| crystal | space group | expt. | method | result |
|---|---|---|---|---|
| HfVO4 | Pmc21 | - | PET-OMat-S (machine-learned potential) | shear modulus (Hill average) 24.00 GPa; Young's modulus (Hill average) 65.25 GPa; highest zone-centre vibration of the computed cell 937.9 cm⁻¹; Poisson's ratio (Hill average) 0.359; longitudinal speed of sound in a polycrystal 5.005 km/s; transverse speed of sound in a polycrystal 2.345 km/s |
| Ca3NAs | Pm-3m | - | DFT (PBE) | shear modulus (Hill average) 51.82 GPa; Young's modulus (Hill average) 121.0 GPa; elastic constant C11 138.2 GPa; elastic constant C12 22.03 GPa; elastic constant C44 48.02 GPa |
| monoclinic Ga2In4Se5S | #8 | - | PET-MAD-S 1.6+D3(BJ) (machine-learned potential) | shear modulus (Hill average) 17.37 GPa; Young's modulus (Hill average) 43.85 GPa; Poisson's ratio (Hill average) 0.262 |
| tetragonal AlCuNi | #107 | - | PET-OMat-S (machine-learned potential) | shear modulus (Hill average) 39.74 GPa; Young's modulus (Hill average) 109.5 GPa; elastic constant C11 159.5 GPa; elastic constant C12 154.5 GPa; elastic constant C13 132.3 GPa; elastic constant C33 182.6 GPa |
| zinc-blende CdTe | F-43m | shear modulus = 14.2 GPa, Young's modulus = 38 GPa (polycrystal, 298 K), C11 = 53.3 GPa (cubic, single crystal, 300 K, ultrasonic or resonance frequency), C12 = 38.4 GPa (zincblende, 77 K), C44 = 20.61 GPa (zinc blende, 77 K), Poisson's ratio = 0.41 (zincblende) | PET-OMAD-S (machine-learned potential) | shear modulus (Hill average) 13.58 GPa; Young's modulus (Hill average) 36.67 GPa; elastic constant C11 51.54 GPa; elastic constant C12 35.43 GPa; elastic constant C44 19.27 GPa; Poisson's ratio (Hill average) 0.350 |
| zinc blende gallium(III) arsenide | - | shear modulus = 46.6 GPa, Young's modulus = 119 GPa (single crystal), C11 = 118.8 GPa (single crystal, 298 K, adiabatic), C12 = 53.8 GPa (zinc blende, 300 K), C44 = 59.9 GPa (zincblende, 300 K), Poisson's ratio = 0.24 | DFT (PBE) | shear modulus (Hill average) 40.30 GPa; Young's modulus (Hill average) 99.10 GPa; elastic constant C11 99.14 GPa; elastic constant C12 42.06 GPa; elastic constant C44 50.78 GPa; Poisson's ratio (Hill average) 0.230 |
| orthorhombic PtPdS2 | #25 | - | PET-OMAD-S (machine-learned potential) | shear modulus (Hill average) 21.61 GPa; Young's modulus (Hill average) 61.03 GPa; Poisson's ratio (Hill average) 0.412; longitudinal speed of sound in a polycrystal 4.180 km/s; transverse speed of sound in a polycrystal 1.616 km/s; elastic Debye temperature 206.8 K |
| monoclinic Cr2Ti3N5 | #12 | - | PET-OMat-S (machine-learned potential) | shear modulus (Hill average) 115.0 GPa; Young's modulus (Hill average) 294.9 GPa; Poisson's ratio (Hill average) 0.282; longitudinal speed of sound in a polycrystal 8.152 km/s; transverse speed of sound in a polycrystal 4.489 km/s; elastic Debye temperature 709.8 K |